Relaxed structures from a DFT study of interstitial Pd in BeO (P63mc)

They can include metastable forms and reference structures, such as a clean host or a free molecule. Learned potentials proposed many of the starting structures, and made any amorphous part.

A periodic cell (Be112O112Pd, charge +1, net moment 1 μB), relaxed in r2SCAN:
225
Lattice="-1.3454 11.6517 -4.3705 -9.4179 6.991 4.3705 9.4179 -2.3303 8.741" pbc="T T T"
O -2.661 10.892 -2.756
O -3.996 13.237 -2.798
O -1.343 8.543 -2.717
O 0 10.875 -2.712
Be -1.326 10.097 -2.186
Be -2.689 12.45 -2.213
O -5.385 12.926 -0.815
O -3.886 9.904 -0.661
O -2.718 12.432 -0.553
O -0.008 3.104 -0.532
O -1.327 5.422 -0.539
O -2.623 7.701 -0.536
O 0.02 7.763 -0.536
O -1.333 10.096 -0.531
O 1.345 10.102 -0.528
O -6.778 14.871 -0.543
Be -6.755 13.339 -0.058
Be -4.015 13.337 -0.057
Be -0.005 1.559 0.006
Be -1.341 3.879 -0.004
Be -2.655 6.169 0.007
Be 0.013 6.209 0.001
Be -1.297 8.536 0.003
Be 1.354 8.55 0.002
Be -2.671 10.877 -0.001
Be 0.004 10.878 0.003
Be 2.688 10.875 0.006
Be -1.355 13.207 0.001
Be -8.099 15.585 0.005
Be -9.43 17.87 0.01
Be -3.834 8.434 0.091
Pd -5.386 11.361 0.343
O -4.041 3.897 1.641
O -1.337 3.897 1.644
O -5.386 6.23 1.64
O -0.011 10.878 1.649
O -9.405 13.201 1.649
O -1.366 13.196 1.649
O 0.005 1.562 1.655
O 1.332 3.892 1.684
O -2.682 6.206 1.655
O 0.001 6.22 1.651
O 2.679 6.223 1.68
O -6.761 8.52 1.676
O -4.008 8.518 1.677
O -1.342 8.542 1.653
O 1.345 8.55 1.651
O 4.034 8.546 1.658
O -8.053 10.86 1.655
O -2.716 10.857 1.656
O 2.686 10.879 1.653
O -6.716 13.218 1.664
O -4.053 13.216 1.665
O -8.077 15.546 1.657
O -5.384 15.547 1.65
Be 1.339 0.775 2.202
Be -2.681 3.136 2.169
Be -0.005 3.113 2.197
Be 2.685 3.104 2.196
Be -4.032 5.445 2.191
Be -1.333 5.439 2.192
Be 1.335 5.441 2.198
Be 4.034 5.433 2.181
Be -2.658 7.742 2.224
Be -5.385 7.764 2.217
Be 0.005 7.769 2.184
Be 2.687 7.777 2.187
Be -1.344 10.097 2.192
Be 1.337 10.105 2.172
Be 4.03 10.102 2.18
O -5.384 10.745 2.183
Be -8.06 12.427 2.193
Be -2.708 12.423 2.193
Be -0.012 12.428 2.183
Be -9.406 14.757 2.185
Be -6.727 14.778 2.193
Be -4.042 14.776 2.195
Be -8.072 17.094 2.195
Be -6.778 10.044 2.334
Be -3.991 10.042 2.334
Be -5.385 12.468 2.357
O 1.332 0.777 3.847
O -0.003 3.108 3.846
O 2.686 3.104 3.847
O 5.384 3.105 3.846
O -2.647 3.218 3.831
O 1.336 5.438 3.841
O 4.034 5.431 3.831
O -6.743 5.473 3.836
O -4.04 5.473 3.835
O -1.329 5.466 3.842
O -0.001 7.776 3.831
O 2.687 7.776 3.843
O 5.381 7.773 3.844
O -1.339 10.101 3.841
O 1.333 10.109 3.811
O 4.032 10.102 3.832
O -8.063 12.421 3.848
O -2.705 12.416 3.849
O -0.006 12.436 3.832
O -6.727 14.766 3.845
O -4.042 14.763 3.846
O 4.03 0.775 3.855
O -8.09 7.76 3.854
O -5.386 7.781 3.854
O -2.68 7.763 3.855
O -5.384 12.468 3.945
O -6.793 10.057 3.958
O -3.976 10.057 3.958
Be 2.682 6.203 4.329
Be 5.388 6.2 4.329
Be 1.326 8.566 4.335
Be 4.034 8.55 4.349
Be 6.743 8.559 4.337
Be 2.669 10.896 4.327
Be 2.682 1.551 4.375
Be 5.378 1.552 4.373
Be -4.04 3.933 4.365
Be -1.322 3.929 4.38
Be 1.341 3.879 4.369
Be 4.035 3.869 4.351
Be -5.388 6.228 4.383
Be -2.683 6.221 4.382
Be 0.002 6.231 4.372
Be -6.747 8.522 4.429
Be -4.024 8.523 4.429
Be -1.343 8.551 4.38
Be -8.098 10.873 4.419
Be -5.385 10.852 4.393
Be -2.671 10.87 4.42
Be -0.003 10.883 4.365
Be -6.742 13.223 4.414
Be -4.026 13.219 4.415
Be -1.36 13.192 4.372
Be -5.385 15.539 4.378
Be -2.703 15.532 4.372
O 2.646 10.909 5.942
O 6.72 -0.774 6.022
O 2.679 1.556 6.024
O 5.379 1.559 6.02
O -1.345 3.893 6.032
O 1.335 3.873 6.021
O 4.034 3.874 6.021
O 6.735 3.874 6.019
O -5.384 6.214 6.03
O -2.692 6.214 6.03
O -0.002 6.221 6.027
O 2.683 6.189 5.978
O 5.386 6.188 5.978
O -1.354 8.549 6.029
O 4.034 8.531 6.048
O 1.312 8.566 5.985
O -5.384 10.868 6.047
O -0.008 10.886 6.019
O -1.35 13.204 6.022
O 1.332 13.228 6.008
O -2.695 15.536 6.022
O -6.731 8.528 6.061
O -4.04 8.527 6.061
O -2.681 10.88 6.055
O -4.028 13.212 6.051
Be 4.034 5.403 6.434
Be 2.598 7.762 6.413
Be 5.47 7.761 6.414
Be 4.034 10.203 6.43
Be 4.031 0.784 6.545
Be 6.725 0.783 6.546
Be 2.677 3.1 6.549
Be 5.391 3.101 6.549
Be 1.318 5.414 6.539
Be 6.752 5.413 6.539
Be 1.339 10.123 6.525
Be 2.675 12.459 6.538
Be -0.016 3.095 6.556
Be 8.086 3.099 6.552
Be -4.039 5.443 6.562
Be -1.354 5.44 6.562
Be -5.386 7.759 6.584
Be -2.693 7.764 6.573
Be -0.023 7.774 6.555
Be -4.035 10.093 6.567
Be -1.343 10.102 6.568
Be -2.684 12.427 6.569
Be -0.005 12.437 6.553
Be -1.355 14.749 6.555
Be -4.038 14.765 6.558
Be 4.034 7.176 8.047
O 2.536 7.575 8.08
O 8.077 -1.549 8.183
O 4.03 0.8 8.187
O 6.721 0.796 8.188
O -0.021 3.084 8.207
O 2.691 3.13 8.204
O 5.375 3.13 8.206
O -4.044 5.438 8.212
O -1.367 5.436 8.211
O 1.274 5.37 8.204
O 4.034 5.565 8.199
O -2.694 7.767 8.218
O -0.016 7.769 8.209
O -1.335 10.098 8.215
O 1.366 10.105 8.187
O -2.683 12.425 8.211
O -0.003 12.437 8.207
O -1.348 14.755 8.202
Be 6.741 -0.758 8.698
Be 2.682 1.558 8.733
Be 5.377 1.555 8.731
Be 1.305 3.839 8.747
Be -2.707 6.215 8.745
Be -0.05 6.209 8.743
Be -1.354 8.546 8.745
Be 1.321 8.55 8.739
Be -2.685 10.868 8.738
Be 0.004 10.883 8.739
Be -1.344 13.205 8.739
Be 4.033 3.851 8.756
Be 2.484 6.104 8.832
O 1.33 3.878 10.393
O -0.006 6.213 10.389
O -1.34 8.543 10.39
Be 2.676 3.115 10.931
Be -1.353 5.439 10.916
Be -0.005 7.765 10.931
Be 1.307 5.412 10.963

A periodic cell (Be112O112Pd, charge +3, net moment 1 μB), relaxed in r2SCAN with forces of up to 0.31 eV/Å left:
225
Lattice="-1.3454 11.6517 -4.3705 -9.4179 6.991 4.3705 9.4179 -2.3303 8.741" pbc="T T T"
Pd -1.348 11.655 -3.737
O -1.338 8.57 -2.707
O -4.006 13.191 -2.719
O -2.624 10.902 -2.455
O 0.017 10.865 -2.393
Be -1.301 10.003 -1.944
Be -2.771 12.477 -1.949
O -0.008 3.173 -0.634
O -1.347 5.444 -0.543
O -2.685 7.769 -0.529
O -0.001 7.764 -0.527
O -4.033 10.098 -0.522
O 1.368 10.079 -0.488
O -5.374 12.432 -0.533
O -6.721 14.757 -0.543
O -1.343 10.063 -0.38
O -2.714 12.445 -0.388
Be -1.364 3.906 -0.007
Be -2.684 6.218 0
Be 0.003 6.214 0.003
Be -4.018 8.546 0.007
Be 1.343 8.533 0.02
Be -5.37 10.887 0.004
Be 2.686 10.878 0.012
Be -6.722 13.209 -0.006
Be -8.061 15.515 0.001
Be -1.34 8.508 0.073
Be -2.699 10.862 0.082
Be 0.025 10.855 0.084
Be -4.063 13.225 0.065
Be -1.341 13.224 0.082
O -4.021 3.878 1.647
O -1.331 3.866 1.639
O 1.336 3.864 1.641
O -5.335 6.219 1.617
O -6.69 8.566 1.605
O 3.987 8.552 1.615
O -8.047 10.912 1.612
O -9.418 13.218 1.644
O -6.725 13.216 1.643
O -8.069 15.542 1.64
O -5.383 15.54 1.647
O -2.673 6.205 1.651
O 0.005 6.202 1.654
O 2.682 6.205 1.651
O -4.025 8.543 1.656
O -1.345 8.519 1.696
O 1.329 8.534 1.666
O -5.376 10.881 1.653
O -2.697 10.867 1.702
O 0.004 10.868 1.706
O 2.677 10.883 1.659
O -4.052 13.215 1.69
O -1.345 13.217 1.711
O 0.011 1.484 1.918
Be -2.682 3.111 2.19
Be 0.004 3.137 2.199
Be 2.684 3.1 2.199
Be -3.988 5.431 2.183
Be -1.333 5.436 2.187
Be 1.34 5.431 2.187
Be 4.004 5.399 2.181
Be -5.341 7.772 2.176
Be -2.684 7.757 2.205
Be -0.004 7.753 2.208
Be 2.645 7.757 2.185
Be -6.705 10.129 2.173
Be -4.035 10.095 2.205
Be -1.344 10.084 2.218
Be 1.339 10.089 2.207
Be 3.989 10.11 2.167
Be -5.392 12.433 2.192
Be -2.701 12.423 2.203
Be 0.011 12.423 2.204
Be -8.057 12.469 2.179
Be -9.403 14.759 2.196
Be -6.724 14.759 2.177
Be -4.053 14.761 2.183
Be -8.029 17.063 2.223
Be 1.448 0.784 2.428
Be 6.585 8.514 3.413
O -6.672 5.406 3.743
O 5.323 7.742 3.736
O -8.072 7.786 3.69
O 4.032 0.778 3.845
O -2.685 3.107 3.841
O 2.688 3.107 3.848
O 5.377 3.116 3.833
O -4.028 5.438 3.831
O -1.34 5.427 3.84
O 1.345 5.428 3.84
O 4.033 5.433 3.829
O -5.401 7.762 3.828
O -2.699 7.758 3.848
O 2.685 7.763 3.833
O -6.742 10.084 3.826
O -4.05 10.088 3.848
O 4.039 10.095 3.82
O -8.072 12.427 3.828
O -5.398 12.414 3.835
O -2.702 12.418 3.843
O 0.008 12.419 3.845
O -6.737 14.75 3.825
O -4.049 14.759 3.845
O 0.002 3.112 3.858
O 0.002 7.754 3.853
O -1.349 10.086 3.858
O 1.351 10.089 3.85
O 1.374 0.791 3.994
Be -1.347 13.15 4.325
Be -4.055 13.174 4.34
Be 1.36 13.176 4.34
Be -5.421 15.544 4.335
Be 2.719 1.571 4.438
Be 5.373 1.568 4.358
Be -4.031 3.885 4.368
Be -1.347 3.885 4.383
Be 1.35 3.885 4.384
Be 4.034 3.886 4.371
Be -5.358 6.216 4.371
Be -2.682 6.21 4.37
Be 0.002 6.208 4.372
Be 2.686 6.21 4.365
Be 5.373 6.199 4.361
Be -4.033 8.54 4.373
Be -1.346 8.534 4.374
Be 1.341 8.538 4.374
Be -6.683 8.571 4.4
Be 4.01 8.55 4.361
Be -8.063 10.888 4.366
Be -5.384 10.869 4.374
Be -2.697 10.855 4.373
Be 0.001 10.855 4.37
Be 2.686 10.868 4.368
Be -6.734 13.203 4.368
O 6.665 -0.736 5.944
O 5.374 1.573 6.01
O -1.346 3.885 6.05
O 4.039 3.895 6.022
O 6.723 3.91 6.011
O -5.387 6.211 6.008
O -2.689 6.213 6.024
O 0.002 6.211 6.041
O 2.694 6.217 6.023
O 5.393 6.237 6.003
O -6.747 8.523 6.035
O -4.048 8.537 6.016
O -1.346 8.544 6.023
O 1.352 8.545 6.023
O 4.061 8.544 6.002
O -5.401 10.854 6.021
O -2.701 10.863 6.022
O 0.006 10.868 6.02
O 2.711 10.862 6.015
O -4.06 13.163 5.99
O -1.347 13.165 5.984
O 1.368 13.166 5.99
O 2.709 1.566 6.064
O 1.347 3.888 6.051
O -2.731 15.521 6.058
Be -1.356 14.673 6.281
Be -4.232 14.649 6.449
Be 6.696 0.819 6.532
Be 5.383 3.121 6.546
Be 8.056 3.153 6.549
Be -4.04 5.438 6.537
Be -1.352 5.445 6.531
Be 1.354 5.446 6.531
Be 4.045 5.444 6.536
Be -2.695 7.776 6.535
Be 0.001 7.782 6.532
Be 2.697 7.775 6.535
Be -1.347 10.097 6.545
Be 1.353 10.097 6.545
Be -2.71 12.391 6.543
Be 0.017 12.394 6.545
Be 4.043 0.781 6.566
Be 0 3.109 6.556
Be 2.709 3.111 6.555
Be 6.724 5.446 6.565
Be -5.372 7.758 6.566
Be 5.359 7.752 6.564
Be -4.046 10.086 6.555
Be 4.04 10.091 6.559
Be 2.723 12.394 6.553
O 7.987 -1.501 7.968
O -1.359 14.751 8.059
O 4.052 0.769 8.209
O 6.729 0.78 8.189
O 2.704 3.112 8.22
O 5.394 3.108 8.195
O -4.049 5.439 8.182
O -1.347 5.445 8.236
O 1.349 5.444 8.242
O 4.054 5.446 8.186
O -2.698 7.787 8.181
O 0.002 7.785 8.202
O 2.704 7.783 8.184
O -1.347 10.119 8.194
O 1.348 10.114 8.193
O -2.689 12.447 8.195
O -0.005 12.449 8.198
O -0.001 3.117 8.258
Be -1.38 3.877 8.648
Be 1.377 3.875 8.639
Be -0.002 6.255 8.633
Be 6.677 -0.745 8.738
Be 5.383 1.562 8.734
Be 4.075 3.897 8.707
Be 2.744 6.248 8.685
Be -2.746 6.252 8.673
Be -1.368 8.576 8.696
Be 1.37 8.574 8.7
Be -2.699 10.877 8.732
Be 0.003 10.877 8.731
Be -1.348 13.154 8.769
O -1.373 8.587 10.35
O 1.376 3.87 10.448
O -0.003 6.26 10.426
Be -1.455 5.506 10.656
Be 1.417 5.493 10.653
Be 2.886 2.998 10.826
Be -0.002 7.99 10.815
Be 1.468 3.815 12.165
Be -0.042 6.356 12.157

A periodic cell (Be52O52Pd, charge +2), relaxed in r2SCAN with forces of up to 0.19 eV/Å left:
105
Lattice="6.7271 6.991 0 -2.6908 9.3213 0 4.0363 2.3303 8.741" pbc="T T T"
Be -0.039 1.533 0.011
Be 5.394 6.224 0.004
Be 4.036 8.595 0.007
Be -0.022 10.861 0.01
Be 2.659 10.888 0.007
Be 1.876 5.144 1.03
O -0.399 6.451 1.388
O 2.782 6.251 1.54
O 1.35 3.817 1.557
O 3.97 3.909 1.645
O 1.303 8.537 1.641
O -1.435 8.648 1.635
O 5.354 10.927 1.643
O 3.901 13.245 1.644
O 5.359 6.242 1.655
O 4.011 8.577 1.658
O 6.682 8.584 1.659
O -0.022 10.879 1.657
O 2.652 10.888 1.656
Be -0.123 7.919 2.095
Be 5.183 12.469 2.106
Be 2.699 3.063 2.217
Be 4.082 5.446 2.215
Be 2.682 7.816 2.18
Be 5.353 7.792 2.191
Be 1.325 10.102 2.184
Be 4.001 10.123 2.187
Be 6.667 10.103 2.186
Be -1.394 10.155 2.191
Be 2.624 12.433 2.188
Be 3.988 14.801 2.183
Pd 0.78 5.76 2.688
O 2.68 3.089 3.839
O 4.041 5.448 3.845
O -0.008 7.721 3.825
O 2.679 7.744 3.834
O 5.369 7.782 3.848
O 8.057 7.776 3.84
O 1.333 10.079 3.825
O 4.03 10.111 3.835
O 6.738 10.125 3.84
O 2.663 12.436 3.83
O 5.392 12.459 3.835
O 4.024 14.769 3.835
Be 4.015 3.882 4.381
O 1.457 5.363 4.359
Be 5.381 6.228 4.371
Be 1.345 8.544 4.374
Be 4.027 8.561 4.366
Be 6.713 8.553 4.368
Be 0.003 10.856 4.374
Be 2.67 10.881 4.361
Be 5.372 10.882 4.368
Be 3.983 13.224 4.371
Be 5.34 15.558 4.366
Be 1.377 3.786 4.511
Be 2.779 6.235 4.495
Be 6.601 13.265 4.639
O 4.01 3.888 6.018
O 5.371 6.222 6.041
O 1.323 8.542 6.01
O 9.414 8.541 6.013
O 4.036 8.557 6.034
O 6.704 8.553 6.038
O 2.669 10.889 6
O 5.374 10.902 6.003
O 4.017 13.21 6.012
O 5.374 15.542 6.004
O 2.722 6.248 6.1
O 8.069 10.825 6.122
O 6.676 13.232 6.16
Be 4.01 5.421 6.549
Be 5.373 7.77 6.497
Be 8.081 7.771 6.516
Be 1.338 10.103 6.539
Be 4.018 10.14 6.511
Be 6.699 10.127 6.549
Be 2.663 12.438 6.54
Be 4.041 14.755 6.517
Be 2.69 3.085 6.592
Be 2.664 7.785 6.553
Be 5.331 12.43 6.606
Be 8.073 12.424 6.596
Be 6.709 14.796 6.603
O 4.015 10.161 8.137
O 3.977 5.405 8.188
O 6.721 5.421 8.17
O 2.627 7.778 8.163
O 8.086 7.774 8.17
O 9.396 10.094 8.233
O 6.707 10.169 8.186
O 5.344 12.438 8.229
O 2.662 12.457 8.193
O 8.051 12.454 8.234
O 6.693 14.782 8.225
O 8.06 17.102 8.194
O 5.396 7.759 8.312
Be 5.322 6.015 8.554
Be 3.9 8.636 8.596
Be 6.883 8.703 8.56
Be 2.65 10.918 8.709
Be 5.347 10.903 8.728
Be 9.378 13.231 8.721
Be 5.374 15.535 8.725
Be 8.02 15.563 8.73

A periodic cell (Be52O52Pd), relaxed in r2SCAN with forces of up to 0.25 eV/Å left:
105
Lattice="6.7271 6.991 0 -2.6908 9.3213 0 4.0363 2.3303 8.741" pbc="T T T"
Be 1.324 3.874 0.021
Be 2.669 6.237 0.027
Be 5.384 6.216 0.014
Be -0.002 10.818 0.043
Be 5.351 10.863 0.008
Be 1.353 13.171 0.026
Be -0.056 6.233 0.051
O 4.03 3.845 1.617
O 2.654 6.237 1.619
O 5.369 6.207 1.619
O -1.335 8.546 1.588
O 1.334 8.534 1.626
O 6.746 8.546 1.603
O 3.989 8.556 1.575
O 2.665 10.861 1.626
O 5.36 10.857 1.645
O 4.009 13.151 1.58
O 1.341 3.887 1.654
O -0.047 6.213 1.667
O -0.008 10.841 1.657
Be 5.353 7.818 2.119
Be -1.359 10.077 2.135
Be 4.062 14.704 2.115
Be 2.68 3.086 2.189
Be 1.322 5.442 2.194
Be 3.967 5.399 2.155
Be -0.001 7.76 2.165
Be 2.684 7.768 2.163
Be 1.337 10.08 2.178
Be 4.007 10.091 2.177
Be 6.72 10.105 2.162
Be 2.672 12.415 2.164
Be 5.347 12.406 2.194
O 5.334 8.201 3.636
O 4.389 14.495 3.631
O 3.647 5.215 3.668
O 2.641 3.014 3.835
O 1.259 5.446 3.835
O 8.056 7.734 3.8
O 0.077 7.765 3.821
O 2.694 7.77 3.813
O 1.33 10.084 3.83
O 6.762 10.144 3.818
O 3.959 10.161 3.829
O 5.381 12.338 3.838
O 2.658 12.431 3.814
Be 6.704 8.615 4.188
Be 5.437 15.459 4.196
Be 1.35 3.898 4.34
Be 3.976 3.86 4.332
Be 2.641 6.19 4.33
Pd 5.372 6.204 4.301
Be 1.371 8.537 4.35
Be 4.009 8.594 4.33
Be -0.021 10.837 4.346
Be 5.365 10.841 4.34
Be 4.047 13.154 4.33
Be 6.686 13.181 4.342
Be 2.653 10.899 4.35
Be 6.64 6.938 5.624
O 4.026 3.897 6.017
O 2.686 6.209 6.014
O 1.322 8.537 6.012
O 6.716 8.464 6.024
O 9.42 8.539 6.021
O 4.006 8.55 6.031
O 5.374 10.838 6.009
O 2.668 10.874 6.013
O 8.061 10.863 6.009
O 4.027 13.173 6.03
O 6.696 13.202 6.007
O 5.307 15.555 6.025
Be 2.691 3.122 6.545
O 5.449 6.255 6.481
Be 2.663 7.753 6.545
Be 1.35 10.088 6.55
Be 4.008 10.107 6.547
Be 6.719 10.114 6.539
Be 2.663 12.414 6.541
Be 5.377 12.39 6.545
Be 8.06 12.426 6.535
Be 6.734 14.728 6.541
Be 4.009 5.432 6.598
Be 8.184 7.828 6.659
Be 5.216 7.84 6.754
Be 4.013 14.576 6.751
O 3.992 5.422 8.245
O 2.677 7.755 8.191
O 8.059 7.757 8.222
O 4.016 10.094 8.191
O 6.713 10.085 8.163
O 9.404 10.089 8.185
O 2.68 12.424 8.184
O 5.372 12.4 8.192
O 8.051 12.428 8.176
O 6.707 14.742 8.164
O 8.058 17.076 8.187
O 6.752 5.372 8.307
O 5.338 7.823 8.311
Be 4.025 3.876 8.73
Be 2.679 10.874 8.711
Be 5.368 10.858 8.729
Be 8.05 10.877 8.705
Be 6.709 13.186 8.728
Be 8.054 15.51 8.711

A periodic cell (Be52O52Pd, charge -4), relaxed in r2SCAN with forces of up to 0.19 eV/Å left:
105
Lattice="6.7271 6.991 0 -2.6908 9.3213 0 4.0363 2.3303 8.741" pbc="T T T"
Be -0.005 1.531 0.021
Be 1.35 8.522 0.034
Be 4.06 8.551 0.017
Be 0.009 10.843 0.033
Be 5.417 10.894 0.001
Be 1.346 13.175 0.002
Be 1.354 3.84 0.075
Be 2.746 6.21 0.104
Be -1.367 8.536 0.067
O 1.404 5.421 0.235
O 5.421 6.129 1.597
O 6.741 8.487 1.639
O 4.07 8.559 1.634
O 2.667 10.875 1.606
O 5.41 10.858 1.628
O 4.032 13.151 1.637
O 1.372 3.713 1.726
O 4.026 3.849 1.651
O 2.844 6.276 1.743
O -1.343 8.519 1.661
O 1.362 8.516 1.67
O 0.025 10.824 1.661
Be 1.325 5.431 1.924
O -0.061 6.221 1.874
Be 5.417 7.686 2.132
Be 4.035 10.129 2.114
Be 2.698 3.043 2.24
Be 4.067 5.408 2.209
Be 0.004 7.712 2.247
Be 2.738 7.772 2.242
Be 6.746 10.037 2.203
Be -1.336 10.052 2.247
Be 1.355 10.061 2.21
Be 2.691 12.416 2.187
Be 5.407 12.397 2.247
Be 4.075 14.693 2.173
O 5.42 7.56 3.661
O 3.92 10.204 3.664
O 4.023 5.368 3.807
O 2.697 7.755 3.83
O 1.356 10.094 3.839
O 6.767 10.097 3.774
O 2.67 12.445 3.836
O 4.112 14.657 3.773
O 5.498 16.979 3.799
O 2.703 3.058 3.87
O 1.376 5.395 3.856
O 0.03 7.728 3.878
O 5.37 12.341 3.892
Be 5.42 6.089 4.305
Be 2.688 6.205 4.334
Be 4.112 8.668 4.33
Be 6.742 13.132 4.319
Be 1.337 3.867 4.352
Be 4.013 3.872 4.41
Be 1.364 8.525 4.443
Be 5.343 10.576 4.382
Be -0.033 10.819 4.394
Be 2.652 10.89 4.367
Be 4.077 13.133 4.389
Be 5.407 15.508 4.353
Be 6.256 8.679 4.551
O 5.466 5.61 5.797
O 3.402 9.068 5.815
O 7.121 8.7 5.93
Be 4.968 9.236 5.907
O 2.681 6.212 5.985
O 1.142 8.583 6.007
O 8.077 10.929 6.05
O 2.541 11.115 6.038
O 6.721 13.164 6.036
O 5.346 15.48 6.019
O 6.776 17.854 6.049
O 3.928 3.881 6.053
O 4.117 13.079 6.059
O 5.33 10.828 6.152
Be 4.065 5.503 6.546
Be 8.126 7.732 6.527
Be 1.326 10.063 6.527
Be 8.097 12.464 6.536
Be 4.081 14.636 6.54
Be 6.709 14.736 6.534
Be 2.664 3.086 6.551
Be 3.169 7.678 6.59
Be 6.838 10.057 6.629
Be 5.418 12.374 6.584
Be 2.623 12.559 6.573
Pd 5.397 7.474 6.656
Be 3.706 10.349 6.696
O 6.745 5.381 8.23
O 8.091 7.73 8.22
O 2.702 7.759 8.21
Be 4.242 8.475 8.246
O 9.411 10.063 8.22
O 2.686 12.437 8.235
O 5.4 12.407 8.239
O 8.089 12.432 8.211
O 6.724 14.741 8.209
O 8.094 17.068 8.206
O 4.032 5.385 8.256
O 6.761 10.094 8.266
O 3.992 10.165 8.26
Be 9.433 8.494 8.724
Be 6.734 13.203 8.728
Be 8.117 15.501 8.713

A periodic cell (Be52O52Pd, charge +1, net moment 1 μB), relaxed in r2SCAN with forces of up to 0.28 eV/Å left:
105
Lattice="6.7271 6.991 0 -2.6908 9.3213 0 4.0363 2.3303 8.741" pbc="T T T"
Be 1.331 3.869 0.026
Be -0.048 6.223 0.036
Be 2.674 6.225 0.02
Be 5.385 6.21 0.021
Be -0.002 10.815 0.037
Be 5.36 10.865 0.002
Be 1.35 13.163 0.015
O 2.662 6.221 1.625
O -1.337 8.534 1.615
O 1.347 8.528 1.629
O 4.007 8.56 1.596
O 6.755 8.558 1.603
O 2.67 10.865 1.629
O 5.367 10.865 1.642
O 1.335 13.152 1.612
O 4.013 13.168 1.609
O 1.351 3.886 1.651
O -0.035 6.208 1.654
O 5.369 6.207 1.66
O -0.008 10.832 1.657
Be 3.939 5.354 2.135
Be 5.379 7.864 2.097
Be -1.357 10.075 2.137
Be 4.063 14.71 2.142
Be 2.676 3.065 2.187
Be 1.318 5.439 2.186
Be 0.014 7.752 2.15
Be 2.694 7.763 2.162
Be 1.342 10.076 2.176
Be 4.01 10.11 2.169
Be 6.73 10.126 2.155
Be 2.673 12.411 2.171
Be 5.354 12.414 2.184
O 3.639 5.136 3.705
O 5.418 8.252 3.683
O 4.271 14.6 3.728
O 2.627 2.98 3.838
O 1.261 5.451 3.832
O 8.035 7.723 3.824
O 0.071 7.751 3.81
O 2.717 7.763 3.818
O 1.333 10.074 3.833
O 3.973 10.174 3.825
O 6.771 10.198 3.813
O 2.654 12.432 3.827
O 5.365 12.39 3.831
Pd 5.106 6.375 4.159
Be 6.775 8.706 4.23
Be 5.475 15.45 4.195
Be 1.362 3.908 4.349
Be 2.596 6.168 4.348
Be 4.012 8.657 4.347
Be 5.367 10.881 4.343
Be 4.035 13.17 4.346
Be 6.685 13.182 4.348
Be 3.955 3.776 4.36
Be 1.375 8.533 4.354
Be -0.016 10.813 4.364
Be 2.656 10.897 4.358
Be 6.629 6.907 5.526
O 4.027 3.876 6.024
O 2.688 6.201 6.01
O 6.715 8.442 5.992
O 1.323 8.528 6.01
O 4.015 8.549 6.024
O 9.417 8.524 6.031
O 5.377 10.843 6.006
O 2.671 10.863 6.017
O 8.066 10.857 6.013
O 4.021 13.168 6.029
O 6.7 13.198 6.007
O 5.289 15.546 5.995
O 5.455 6.235 6.35
Be 2.664 7.752 6.548
Be 6.719 10.126 6.547
Be 8.059 12.419 6.548
Be 6.745 14.717 6.546
Be 2.688 3.106 6.559
Be 4.005 5.411 6.596
Be 1.351 10.08 6.56
Be 4.013 10.108 6.557
Be 2.667 12.398 6.553
Be 5.377 12.392 6.551
Be 5.236 7.832 6.733
Be 8.17 7.808 6.652
Be 4.022 14.574 6.734
O 4.011 5.425 8.225
O 2.677 7.755 8.19
O 8.062 7.751 8.223
O 4.022 10.089 8.197
O 6.718 10.077 8.166
O 9.409 10.084 8.2
O 2.684 12.413 8.192
O 5.374 12.399 8.194
O 8.057 12.423 8.183
O 6.709 14.743 8.166
O 8.058 17.074 8.201
O 6.739 5.377 8.284
O 5.35 7.797 8.283
Be 4.038 3.876 8.724
Be 2.68 10.864 8.723
Be 5.373 10.856 8.73
Be 8.057 10.874 8.711
Be 6.711 13.186 8.729
Be 8.057 15.514 8.723
